monoclinic KCuCoF7 in P21 by r2SCAN+U -> highest magnetic moment on any atom 3.04 μ_B, saturation magnetisation μ_0M_s 0.18 T, FM stabilisation energy against the most favourable competing order -133 meV per magnetic atom
tetragonal EuCo2P2 in I4/mmm by r2SCAN -> shear modulus G 51 GPa, Young's modulus E 128 GPa
tetragonal VOF in P41212 by r2SCAN+U fit to orders, mean field -> mean-field estimate of the Curie point from Jij fitted to spin-configuration energies 225 K
NaCrTcO4 in Pm by r2SCAN+U -> ρ_calc 4.63 g/cm3, signed distance to the hull of all other phases (positive above) 17 meV/atom
tetragonal MnHfN2 in P4/mmm by r2SCAN -> ρ_calc 9.96 g/cm3, signed distance to the hull of all other phases (positive above) 19 meV/atom, cohesive energy (E_coh) 6.11 eV per atom, total density of states (TDOS) at EF 0.25 per eV per atom
orthorhombic TiNbV in Fmm2 by r2SCAN -> ρ_calc 6.42 g/cm3, signed distance to the hull of all other phases (positive above) 92 meV/atom, cohesive energy (E_coh) 5.20 eV per atom, total density of states (TDOS) at EF 1.26 per eV per atom
hexagonal LaAl3Ge3 in P63/mmc by r2SCAN -> magnetic moment per atom 0.0 Bohr magnetons per atom
rhombohedral GdCl2 in R3m by HSE06+D3 -> computed minimum direct band gap 1.72 eV, ρ_calc 5.05 g/cm3
orthorhombic YAu in Cmcm by PBE -> ρ_calc 9.83 g/cm3, signed distance to the hull of all other phases (positive above) -83 meV/atom, cohesive energy (E_coh) 4.52 eV per atom, total density of states (TDOS) at EF 0.75 per eV per atom
vacancy-ordered double perovskite Cs2PdBr6 in Fm-3m by optB86b-vdW -> volume per atom 33 Å³/atom
orthorhombic HfNiAl4 in Cmcm by PBE -> heat of formation -0.4 eV per atom
tetragonal VSiP in P4/nmm by r2SCAN -> B0 174 GPa
cubic CdMnCr4S8 in F-43m by r2SCAN -> heat of formation -1.1 eV per atom
tetragonal ThPb in P4/mmm by r2SCAN -> ρ_calc 12.03 g/cm3, signed distance to the hull of all other phases (positive above) 64 meV/atom, cohesive energy (E_coh) 4.80 eV per atom, total density of states (TDOS) at EF 0.54 per eV per atom [experiment: ThPb (tetragonal, related to α-ThSi2, I41/amd): density = 12.51 g/cm³ (X-ray density, X-ray powder diffraction)]
cubic BPO4 in I-43d by r2SCAN -> volume per atom 11 Å³/atom [experiment: BPO4 (P3121): volume = 9.48 Å³/atom (diffraction)]
cubic KBaFeH6 in F-43m by r2SCAN -> ρ_calc 3.24 g/cm3, signed distance to the hull of all other phases (positive above) 23 meV/atom, cohesive energy (E_coh) 2.72 eV per atom, total density of states (TDOS) at EF 0.99 per eV per atom
monoclinic AuS2I in C2/m by r2SCAN+D4 -> ρ_calc 6.31 g/cm3, signed distance to the hull of all other phases (positive above) 66 meV/atom
Ca2FeAlO5 in Ima2 by r2SCAN+U -> largest altermagnetic splitting between spin-up and spin-down bands 0.05 eV, mean altermagnetic band splitting 0.010 eV, energy of the lowest non-altermagnetic order relative to the lowest altermagnetic order 3.2 meV per magnetic atom
cubic Cs2MgGeF6 in Fm-3m by r2SCAN+rVV10 -> shear modulus G 33 GPa, Young's modulus E 84 GPa
trigonal Sr2MgH6 in P-3m1 by r2SCAN -> energy cost of H2 loss 0.94 eV per molecule, first-step weight loss due to H2 release 0.98 %
monoclinic CsAl2F7 in P2/m by r2SCAN0 -> magnetic moment per atom 0.0 Bohr magnetons per atom
triclinic KTi2VO6 in P-1 by r2SCAN+rVV10 -> magnetic moment per atom 0.0 Bohr magnetons per atom
cubic TiBe4Al in F-43m by r2SCAN -> shear modulus G 29 GPa, Young's modulus E 80 GPa
monoclinic Na3Mg2SbO6 in C2/m by PBE -> volume per atom 11 Å³/atom
MnO in I-4m2 by r2SCAN+rVV10 -> highest magnetic moment on any atom 3.84 μ_B, saturation magnetisation μ_0M_s 0.00 T, FM stabilisation energy against the most favourable competing order -292 meV per magnetic atom [experiment: MnO (Fm-3m): ordered moment = 4.79 μB (for Mn)]
trigonal MnCrTe2 in P-3m1 by r2SCAN -> computed band gap Eg 0.0 eV
trigonal SnTe2S6 in P-31m by PBE -> ρ_calc 3.64 g/cm3, signed distance to the hull of all other phases (positive above) 63 meV/atom, cohesive energy (E_coh) 2.99 eV per atom
triclinic PdCl2 in P-1 by r2SCAN+rVV10 -> magnetic moment per atom 0.0 Bohr magnetons per atom
orthorhombic AlMoO4 in Cmmm by r2SCAN+U -> shear modulus G 130 GPa, Young's modulus E 331 GPa
Cr3Si-type Ti3Pt by PBE -> volume per atom 16 Å³/atom [experiment: volume = 15.91 Å³/atom (diffraction)]
trigonal CsKIBr in P3m1 by PBE -> volume per atom 62 Å³/atom
AgHgI3 in Cc, no spin by r2SCAN+rVV10 -> volume per atom 37 Å³/atom